First-principles data

| Formula | Symmetry | Case | Method | Calculated band gap [eV] | experiment |
|---|---|---|---|---|---|
| zinc blende InP(110) surface | - | slab thickness = 10.4 Å | DFT (PBE) | 1.07 | bulk InP (F-43m): band gap 1.29 eV (298 K) |
| Li₄NF(001) surface | I4₁/a, #88 | slab thickness = 7.4 Å | DFT (PBEsol) | 0.96 | - |
| hexagonal LaCl₃(0001) surface | - | slab thickness = 4.4 Å | hybrid DFT (HSE06) | 6.47 | bulk LaCl3 (P63/m): optical gap 6.53 eV (10 K, luminescence excitation spectrum) |
| Ba4BiSb | I4mm | - | hybrid DFT (HSE06) | 0.00 | - |
| PdNi(101̄0) surface | R3̄m, #166 | slab thickness = 4.6 Å | vdW-DF2 | 0.00 | - |
| ordered Al₀.₂₅In₀.₇₅P₀.₅As₀.₅ | P1, #1 | - | DFT (PBE) | 0.49 | - |
| ordered In₀.₂Ga₀.₄Al₀.₄Sb(112̄0) surface | R3m, #160 | slab thickness = 4.5 Å | DFT-LDA | 1.14 | - |
| InAlO₃(112̄0) surface | R3c, #161 | slab thickness = 7.7 Å | HSE06@PBE | 3.31 | - |
| GaAl₂As₃(100) surface | I4̄m2, #119 | slab thickness = 8.1 Å | HSE06@PBE | 1.81 | - |
| InSe | R3m, #160 | - | PBE+D3 | 0.31 | band gap 1.35 eV (at an unstated temperature, from exciton peaks in transmission) |
| Zr2SSe3 | Cm | sheet, 1 layer | PBE0@PBE | 2.14 | - |
| MgSc₂GeO₆(010) surface | P2₁/c, #14 | slab thickness = 10.6 Å | DFT-LDA | 3.04 | - |